Computed values

crystal	space group	system	measured	method	remark	result
C10H24N2NiO6	C2	-	-	TASK	-	theoretical bandgap energy 3.2 eV
tetragonal Mn₇CuN₂	No. 123	-	-	PBEsol+DMFT	-	largest screened d-shell local moment in the paramagnetic phase 3.905 μB; largest unscreened (instantaneous) d-shell local moment 3.991 μB
rhombohedral MgZnO₂	No. 160	-	-	DFT (r2SCAN)	-	lattice parameter along the a axis 3.225 Å; c-axis lattice parameter 31.50 Å; density ρ 4.272 g/cm³; mean nearest-neighbor separation 1.969 Å
monoclinic Mg₆Pd₈BiAs	No. 10	-	-	MS-B86bl	doubtful: it includes the strain energy of another functional's geometry	formation enthalpy -0.6 eV/atom
tetragonal CuAl₃In₂Se₈	No. 81	-	-	mBJ	-	theoretical direct gap Eg,dir 1.192 eV
cubic PbO	No. 216	-	PbO (β (yellow)): formation enthalpy -51.94 kcal/mol, or -1.126 eV/atom (298 K)	DFT (LDA)	-	formation enthalpy -1.1 eV/atom
hexagonal MnNi₅	No. 189	(0001) in-plane biaxial strain of -0.75%	-	DFT-PBEsol	-	V/N 11 A^3/atom
tetragonal NbRh	No. 123	-	volume 15.38 Å³/atom (diffraction)	DFT (r2SCAN)	-	V/N 16 A^3/atom
tetragonal Ti₅Mo₄Co	No. 123	-	-	DFT (r2SCAN)	-	lattice parameter along the a axis 3.113 Å; c-axis lattice parameter 15.71 Å; density ρ 7.438 g/cm³; mean nearest-neighbor separation 2.692 Å
cubic Cs₂SiF₆	No. 225	(111) in-plane biaxial strain of -2%	-	hybrid DFT (HSE06)	-	theoretical direct gap Eg,dir 9.194 eV; E_strained − E_unstrained 1.345 meV per atom; mean in-plane stress (negative in compression) -0.550 GPa
rhombohedral FeCo₂Ni₂	No. 160	-	-	MEAM (force field)	-	modulus of rigidity (Hill average) 82.94 GPa; Young's modulus E in the Hill approximation 219.8 GPa; second-order elastic constant C11 330.6 GPa; second-order elastic constant C12 146.7 GPa; second-order elastic constant C13 143.5 GPa; second-order elastic constant C33 352.5 GPa
orthorhombic Ti₃Ir₂PdGaAl₂	No. 38	-	-	MS-PBEl	-	reflectivity at 589 nm 53.47 %; real part of the complex refractive index at 589 nm 3.725; k at 589 nm 3.113; real part of the complex refractive index at 193 nm 1.390; k at 193 nm 2.171